Simulation summary

VHf2NbC4 in Pmmm, -3% biaxial strain in the (001) plane / r2SCAN meta-GGA (remark: doubtful) / E_strain: 41.07 meV per atom
HfGeZrTiO8 in I-4, #82, +0.8% equibiaxial strain in (001) / DFT (PBEsol) / atomic volume: 10.5 Å3/atom
SnSi5 in P21/m, #11, +1% equibiaxial strain in (001) / DFT (PBEsol) / atomic volume: 22.5 Å3/atom
Al3As2Sb in P3m1, #156, using the Ga3As2Sb cell parameters / PET-OMAD-S (machine-learned potential) / elastic modulus C44: 29.60 GPa / Voigt-Reuss-Hill Poisson ratio ν_VRH: 0.280 / polycrystalline longitudinal elastic wave velocity v_l: 5.165 km/s / aggregate shear-wave velocity V_S: 2.854 km/s / Debye temperature (elastic): 325.6 K
P2TeO8 in Pnnm, #58 / DFT (PBE) / formation energy per atom: -1.51 eV/atom
Ge3Si in P-4m2, #115, +1% [001] uniaxial strain / Tersoff (force field) / E_strain: 0.770 meV per atom / uniaxial stress (tension positive): 1.126 GPa
Co21Pd6Au in P4/mmm, #123 / DFT (PBE) / atomic volume: 12.2 Å3/atom
cubic AlAs / PBE+D3(BJ) / relative permittivity ε_r (electronic contribution, averaged over directions): 9.324; vs measured: electronic permittivity 8.16